Lu2O3 (space group Pbcn) / PBEsol / lowest zone-centre optic mode frequency (negative when imaginary) 71.96 cm^-1 / average ε∞ 4.509 / n∞ (orientational average) 2.123 [experiment: Lu2O3 (Ia-3): electronic permittivity 4, refractive index 1.9349 (at 589 nm)]
orthorhombic rubidium gold sulfide RbAuS (space group Cmcm, no. 63) / MACE-MPA-0 (machine-learned potential) (remark: doubtful: it relaxed to a cell whose proportions differ from the given one's by over 8%) / E_form -0.8 eV atom⁻¹
rhombohedral Na2 O6 Te1 Ti1 (space group R-3, no. 148) / PBEsol / lowest zone-centre optic mode frequency (negative when imaginary) 74.41 cm^-1 / average ε∞ 5.215 / n∞ (orientational average) 2.284 / ne − no 0.018
trigonal W-Mo-Cu-Al compound WMoCuAl9 (space group P312, no. 149) / PBEsol / lowest zone-centre optic mode frequency (negative when imaginary) 99.82 cm^-1
Ca2Sn2SiP (space group P4mm) / mBEEF / E_form -0.5 eV atom⁻¹
trigonal ordered Cs0.5Rb0.5ZnP (space group P-3m1, no. 164) / HSEsol / calculated direct band gap 1.308 eV
tetragonal ordered Ta0.5Nb0.5Co2Al3 (space group I4/mmm, no. 139) / HSE06 / density of states N(E) averaged over approximately EF ± 0.4 eV 0.313 states/eV per atom / maximum zone-centre vibrational frequency of the computational cell 423.5 cm^-1 / mixing energy relative to NbCo2Al3 and TaCo2Al3 in the P4/mmm structure 1.564 meV/atom
SrRuZnH6 (space group R3m) / PET-OMat-S+D3(BJ) (machine-learned potential) (remark: without LO-TO splitting) / highest Γ-point phonon frequency 1888 cm^-1
tetragonal Ba-Mg-Al-Sn compound BaMgAlSn2 (space group I-4m2, no. 119), +2.25% [001]/[100] shear strain / PBEsol (remark: without LO-TO splitting) / highest Γ-point phonon frequency 238 cm^-1
tetragonal Ba-Cu-Zn compound Ba4CuZn (space group P4/mmm, no. 123), in the Ba4AgZn lattice / r²SCAN / density of states N(E) averaged over approximately EF ± 0.2 eV 1.105 states/eV per atom / Drude ħω_p (rms average over x, y and z) 3.080 eV / ħω_p,ab 3.188 eV / c-axis Drude plasma frequency 2.852 eV / ⟨ρλ⟩ (orientational average) 20.25 10⁻¹⁶ Ω m² / resistivity–mean free path product in the basal plane 17.93 10⁻¹⁶ Ω m²
tetragonal Be1 Ge1 K2 Te4 (space group I-4, no. 82) / HSE06 / calculated direct band gap 2.100 eV
Be2SeTe (space group I-42d), +0.75% biaxial strain in the (100) plane / r²SCAN / elastic strain energy 0.868 meV/atom / ⟨σ∥⟩ (tension positive) 0.924 GPa
tetragonal ordered Cd0.8Mg0.2S0.8Te0.2 (space group I-4m2, no. 119) / r²SCAN / atomic volume 27 Å³ per atom
ZnAl2Se4 (space group P-42m), -0.75% uniaxial strain along [110] / HISS / atomic volume 24 Å³ per atom [experiment: unstrained ZnAl2Se4 (I-4): volume 23.58 Å³/atom (diffraction)]
orthorhombic magnesium nickel oxide MgNiO2 (space group Pmmm, no. 47), under uniaxial strain of -1.5% in the [001] direction / PBEsol / atomic volume 9 Å³ per atom
monoclinic cesium rubidium lithium fluoride Cs2Rb3LiF6 (space group C2, no. 5) / LDA / E_form -3.0 eV atom⁻¹
rhombohedral zirconium nitride Zr3N2 (space group R-3m, no. 166), +2.4% strain along the [1-100] axis, no transverse cell relaxation / PBEsol / lowest zone-centre optic mode frequency (negative when imaginary) 94.23 cm^-1
Mg3BN3 (space group P4/mmm), -2% biaxial strain in the (001) plane / PBEsol on HSE06 bands + spin-orbit coupling / directionally averaged electron mobility at 300 K 200.6 cm²/(V s) / average electron mobility in the strained plane at 300 K 243.5 cm²/(V s) / mobility of electrons along the normal to the strained plane at T = 300 K 114.6 cm²/(V s)
hexagonal hafnium nickel phosphide HfNiP (space group P-6m2, no. 187), (0001) plane strained biaxially by -1.2% / PBEsol / density of states N(E) averaged over approximately EF ± 0.2 eV 0.534 states/eV per atom / mean magnitude of the group velocity on the Fermi surface 4.424 10⁵ m/s / elastic strain energy 5.129 meV/atom / ⟨σ∥⟩ (tension positive) -5.045 GPa
tetragonal Ag2 Mg1 S4 Si1 (space group I-4, no. 82) / PET-OMat-S (machine-learned potential) / GH 18.11 GPa / VRH-averaged elastic modulus E 49.15 GPa / elastic constant C11 74.87 GPa / elastic constant C12 49.44 GPa / elastic constant C13 48.62 GPa / elastic constant C33 72.86 GPa
rhombohedral magnesium lead tin sulfide Mg2Pb2SnS5 (space group R3m, no. 160) / MACE-MPA-0 (machine-learned potential) / elastic constant C44 38.08 GPa / Poisson's ratio (Voigt–Reuss–Hill average) 0.292 / longitudinal acoustic velocity (polycrystalline average) 4.167 km/s / polycrystalline transverse sound velocity 2.258 km/s / Debye temperature from elastic constants 264.1 K
tetragonal Al2 Ca1 Si2 (space group P4/nmm, no. 129) / PET-OMat-S (machine-learned potential) / E_form -0.2 eV atom⁻¹
orthorhombic Ag-Al compound AgAl5 (space group Pmmm, no. 47) / PBEsol / atomic volume 16 Å³ per atom
rhombohedral silver scandium indium bromide Ag2ScInBr6 (space group R3, no. 146) / r²SCAN / me* 1.39 mₑ